Crystal & Symmetry & System & Functional & Remark & Result & measured \\
\hline
orthorhombic Cu$_{2}$In$_{2}$HfSnO$_{8}$ & Imm2, no. 44 & - & r²SCAN & - & near-Fermi-level density of states (DOS, window half-width ≈ 0.4 eV) 0.221 states/eV per atom; near-E$_{F}$ spin polarization -64.62 %; largest atomic spin magnetic moment 0.166 μ_B & - \\
tetragonal LiCuCl$_{2}$ & P4/mmm, no. 123 & - & optB88-vdW & - & electron effective mass m* 0.35 m_0 & - \\
InSbPAs & Pmm2 & - & PBEsol & doubtful & near-Fermi-level density of states (DOS, window half-width ≈ 0.2 eV) 0.262 states/eV per atom; average Fermi velocity 5.895 10⁵ m/s & - \\
hexagonal LiZn$_{3}$B & P6/mmm, no. 191 & P = 12 GPa & PBE & - & length of lattice vector a 5.006 Å; lattice parameter c 5.602 Å; crystal density 5.843 g/cm³; mean nearest-neighbor separation 2.267 Å; shortest Li nearest-neighbour distance 2.788 Å; longest Li–neighbour distance in the first coordination sphere 2.956 Å & - \\
rock-salt ZnO & Fm-3m & +4.5% biaxial strain in the (001) plane & HSE06@PBE & - & calculated bandgap energy 2.11 eV & unstrained ZnO (P63mc): band gap = 3.25 eV (direct) \\
Mg3BiPAs2 & P-6m2 & at 1.5 GPa & PET-OMAD-S+D3(BJ) (machine-learned potential) & - & average volume per atom 27.3 Å³ per atom & - \\
monoclinic NbPdCo$_{2}$Si$_{4}$ & Pm, no. 6 & P = 8 GPa & PBE & - & calculated bandgap energy 0.00 eV & - \\
orthorhombic Ti$_{2}$NbGe$_{6}$ & C222, no. 21 & (010)-plane biaxial strain: -2% & r²SCAN & - & longest Ge–neighbour distance in the first coordination sphere 2.882 Å; relative change in the (010) interplanar spacing 0.889 % & - \\
hexagonal BaSrPt$_{2}$O$_{6}$ & P-6m2, no. 187 & - & r²SCAN & - & electron effective mass m* 0.94 m_0 & - \\
rhombohedral Cs$_{2}$NaCoF$_{6}$ & R-3m, no. 166 & - & PBEsol & - & length of lattice vector a 6.215 Å; lattice parameter c 30.14 Å; crystal density 4.562 g/cm³; mean nearest-neighbor separation 2.199 Å; shortest F nearest-neighbour distance 1.929 Å; longest F–neighbour distance in the first coordination sphere 1.935 Å & a = 6.23, c = 30.32 Å (powder, X-ray diffraction) \\
CdInAlTe$_{4}$ & - & 2D sheet & HSE06@PBE & - & EA 4.04 eV & - \\
rhombohedral magnesium germanium nitride & R3m, no. 160 & (0001)-plane biaxial strain: +1.6% & PBEsol & - & relative change in the (0001) interplanar spacing -0.623 % & - \\
hexagonal niobium nitride & P6$_{3}$mc, no. 186 & - & revPBE & - & average volume per atom 13.4 Å³ per atom & NbN (Fm-3m): volume = 10.52 Å³/atom (diffraction) \\
trigonal MgZn$_{3}$O$_{4}$ & P3m1, no. 156 & (0001)-plane biaxial strain: -1.6% & PBEsol+D3 & - & electron effective mass m* 0.21 m_0 & - \\
monoclinic LaTa$_{3}$O$_{9}$ & C2/m, no. 12 & -1% uniaxial deformation along [010] & SevenNet-0 (machine-learned potential) & - & strain energy per atom 0.842 meV atom⁻¹; σ (uniaxial, tension positive) -1.861 GPa & - \\
trigonal HgMg$_{2}$SeTe$_{2}$ & P3m1, no. 156 & (0001)-plane biaxial strain: +1.2% & PET-OMAD-S+D3(BJ) (machine-learned potential) & without LO-TO splitting & ω$_{max}$(Γ) 292 cm⁻¹ & - \\
Ga4As3Sb & Cm & +1.5% biaxial strain in the (001) plane, other dimensions held & PBEsol & - & strain energy per atom 4.602 meV atom⁻¹; half-trace of the in-plane stress tensor (compression negative) 2.119 GPa & - \\
tetragonal SnSi$_{4}$Ge$_{5}$ & I-4m2, no. 119 & - & PBE & - & lowest optical phonon frequency at Γ (imaginary shown as negative) 53.05 cm⁻¹ & - \\
tetragonal Ca$_{2}$Zr$_{2}$Ni$_{3}$O$_{8}$ & I4/mmm, no. 139 & - & MACE-MPA-0 (machine-learned potential) & - & lowest optical phonon frequency at Γ (imaginary shown as negative) -159.0 cm⁻¹ & - \\
orthorhombic WMoSe$_{4}$ & Pmmn, no. 59 & (010)-plane biaxial strain: +1% & PET-OMat-S+D3(BJ) (machine-learned potential) & - & average volume per atom 20.2 Å³ per atom & - \\
orthorhombic CoVO$_{4}$ & Cmmm, no. 65 & (010) in-plane biaxial strain of +1%, no out-of-plane cell relaxation & PBEsol & - & near-Fermi-level density of states (DOS, window half-width ≈ 0.2 eV) 0.518 states/eV per atom; strain energy per atom 3.756 meV atom⁻¹; half-trace of the in-plane stress tensor (compression negative) 6.877 GPa & - \\
CaH$_{4}$ZnO$_{4}$ & - & 2D sheet, isotropic in-plane strain of -0.5% & PBE & - & EA 1.51 eV & - \\
orthorhombic Ge$_{2}$InSb$_{3}$Se$_{8}$ & C222, no. 21 & - & rev-vdW-DF2 & - & near-Fermi-level density of states (DOS, window half-width ≈ 0.4 eV) 0.275 states/eV per atom & - \\
cubic STO & Pm-3m, no. 221 & lattice parameters set to SrZrO$_{3}$ values & vdW-DF-cx & - & calculated minimum direct band gap 1.948 eV & unstrained SrTiO3 (cubic perovskite, Pm-3m): smallest direct gap = 3.75 eV (Γ-Γ) \\
hexagonal Pd$_{2}$In & P6$_{3}$/mmc, no. 194 & - & PET-MAD-S 1.6 (machine-learned potential) & - & c$_{44}$ 18.84 GPa; ν (Hill average) 0.388; longitudinal wave velocity of the polycrystalline aggregate 3.984 km/s; isotropic aggregate V$_{S}$ 1.703 km/s; elastic Debye temperature θ$_{D}$ 224.0 K & - \\
monoclinic AgCu$_{2}$Sn & Pm, no. 6 & +1.2% uniaxial deformation along [001] & PBE & - & average volume per atom 16.4 Å³ per atom & - \\
2H-tungsten diselenide & P6$_{3}$/mmc, no. 194 & (0001)-plane biaxial strain: -2% & optB88-vdW & - & strain energy per atom 11.94 meV atom⁻¹; half-trace of the in-plane stress tensor (compression negative) -4.635 GPa & - \\
tetragonal LaYGa$_{2}$O$_{6}$ & P4/mmm, no. 123 & - & GW (G0W0 from PBE) & - & calculated minimum direct band gap 4.524 eV & - \\
orthorhombic Ba$_{2}$YInSe$_{5}$ & Cmc2$_{1}$, no. 36 & (001)-plane biaxial strain: +3% & r²SCAN & - & calculated minimum direct band gap 1.414 eV & unstrained Ba2YInSe5 (Cmc21): band gap = 2.31 eV (powder, diffuse reflectance) \\
tetragonal Ta$_{2}$Cu & P4/mmm, no. 123 & - & PET-OMat-S (machine-learned potential) & - & B$_{0}$ 165 GPa & - \\
ScInGa2O6 & P-3m1 & - & SevenNet-l3i5+D3(BJ) (machine-learned potential) & - & isotropic shear modulus μ (Hill approximation) 75.47 GPa; VRH-averaged elastic modulus E 198.4 GPa; c$_{11}$ 267.6 GPa; c$_{12}$ 143.3 GPa; c$_{13}$ 129.5 GPa; c$_{33}$ 265.6 GPa & - \\
orthorhombic IrCu$_{3}$ & Cmmm, no. 65 & P = 4 GPa & r²SCAN & - & average volume per atom 12.4 Å³ per atom & - \\